DFT results

Formula  Symmetry  System  Functional  Result  expt.
Li₂MgIn₂  R3̄m, no. 166  -  r2SCAN, from the optical spectrum  plasma energy of the free electrons 5.14 eV  -
Hg₇Br₄  C2/m, no. 12  -  r2SCAN+D4  density 7.65 g/cm³; energy above competing phases 63 meV/atom  -
NbOs₃  Pm3̄m, no. 221  -  r²SCAN  formation energy -0.1 eV per atom  -
RbTaO₃  Amm2, no. 38  -  DD-r2SCANH with spin-orbit coupling  excess of the least direct gap over the band gap by DD-r2SCANH 0.60 eV  -
MgZr₂CF₄  P3̄m1, no. 164  -  GGA-PBEsol  density 4.48 g/cm³; states at Fermi level 0.16 per eV per atom  -
cubic perovskite AgMgF3  Pm-3m  -  r²SCAN  volume 12 Å³ per atom  -
Li₂InSn  F4̄3m, no. 216  -  GGA-PBE  formation energy -0.2 eV per atom  -
PdPtSBr₂  Cm, no. 8  temperature: 300, bands: hse06, carriers: electrons, doping: 19  r2SCAN's bands fitted to HSE06's (with spin-orbit coupling)  band gap of the bands used, in HSE06 with spin-orbit coupling 1.56 eV  -
BiThTe  P4/nmm  -  r2SCAN+rVV10, from the optical spectrum  plasma energy of the free electrons 4.36 eV  -
NaMoO₃F  Pc, no. 7  -  HSE  calculated band gap 4.5 eV  -
LiBeF₃  R3c, no. 161  -  r2SCAN, of the electrons alone, at long wavelengths  birefringence 0.015; refractive index 1.289  LiBeF3 (phase not stated): refractive index 1.35
RbMgHF₂  Pmma, no. 51  -  the Bethe-Salpeter equation (on r2SCAN's bands)  total oscillator strength of the first bright exciton 3.82 per nm³; height of the lowest singlet exciton above the lowest triplet 728.3 meV; best-polarised oscillator strength of the first bright exciton 11.5 per nm³; binding energy of the lowest singlet exciton by the Bethe-Salpeter equation 1.257 eV; height of the first bright exciton above the lowest singlet 0.000 meV; separation of the lowest singlet from the first that isn't dark 0.000 meV  -
Zr₂NbGa₂  P4/mbm, no. 127  -  r²SCAN  volume 19 Å³ per atom  -
LiSr2Be(B2O5)(BO3)  P21/c  -  r²SCAN  volume 11 Å³ per atom  volume 11.46 Å³/atom (293 K, diffraction)
K₂SrBe₂H₈  R3̄m, no. 166  -  r2SCAN+rVV10  formation energy -0.4 eV per atom  -
Rb₂AuAs  Cmcm, no. 63  -  r2SCAN+rVV10  volume 32 Å³ per atom  -
ZrCoP  Pnma, no. 62  -  r²SCAN  root-mean-square Fermi velocity 2.21 10⁵ m/s  -
PtGeTe  P2₁3, no. 198  temperature: 300  Boltzmann equation in PET-MAD (on a structure that the potential relaxed and DFT didn't)  mean lattice thermal conductivity at 300 K by the Boltzmann equation in a learned potential 16.10 W/(m K); lattice thermal conductivity in its best direction at 300 K by the Boltzmann equation in a learned potential 16.10 W/(m K); lattice thermal conductivity in its worst direction at 300 K by the Boltzmann equation in a learned potential 16.1 W/(m K); ratio of the best direction's lattice thermal conductivity to the worst's at 300 K by the Boltzmann equation in a learned potential 1.00; mean lattice thermal conductivity with one isotope of each element at 300 K by the Boltzmann equation in a learned potential 16.50 W/(m K); mean width of the phonons, as a share of their frequency, at 300 K by the Boltzmann equation in a learned potential 0.3 %  -
NaYMgSb₂  P3m1, no. 156  -  r2SCAN+rVV10  volume 28 Å³ per atom  -
Tl₄ZnCl₆  R3̄c, no. 167  -  r2SCAN+rVV10  magnetic moment 0.0 μB per atom  -
LiOsAl2  Fm-3m  -  isotropic Eliashberg theory in PBEsol  superconducting temperature by isotropic Eliashberg theory 0.3 K  -
PaRhP  P6̄m2, no. 187  element: Rh  r2SCAN, with a core hole  mean Rh 3d5/2 binding energy with a core hole 307.59 eV; range of the Rh 3d5/2 binding energies over the sites 0.00 eV  -
Ag₂PdO₂  Immm, no. 71  -  HSE  calculated least direct gap 2.23 eV; density 8.42 g/cm³; energy above competing phases 44 meV/atom  -
ScCuAsI  P3̄m1, no. 164  -  r²SCAN  static dielectric constant 15  -
Zr2Ga  I4/mcm  -  r²SCAN  density 6.86 g/cm³; energy above competing phases -13 meV/atom; cohesive energy 5.27 eV/atom; states at Fermi level 0.85 per eV per atom  -
Na₃Cl  P4/mmm, no. 123  -  r2SCAN+rVV10, from the Fermi surface  mean plasma frequency 3.97 eV  -
Au₃ScBr₆  P312, no. 149  -  r²SCAN  volume 30 Å³ per atom  -
BiO  R3̄m, no. 166  -  r2SCAN+rVV10, for the best-conducting or the mean polarisation  photon energy at which transitions between bands give an ε2 of 1 for the best-conducting or the mean polarisation 1.20 eV; energy of the lowest plasmon for the best-conducting or the mean polarisation 9.66 eV  -
AgHg2SbBr2  I-42d  -  r²SCAN  volume 34 Å³ per atom  -
AgZn2InTe4  Pmn21  -  r2SCAN+rVV10  density 5.85 g/cm³; energy above competing phases 12 meV/atom; cohesive energy 2.82 eV/atom  -
AcPb₂Bi  P4/mmm, no. 123  -  r²SCAN  formation energy -0.5 eV per atom  -
W9Al2Si  P-3c1  -  r²SCAN  density 15.84 g/cm³; energy above competing phases 15 meV/atom; cohesive energy 7.04 eV/atom; states at Fermi level 0.44 per eV per atom  -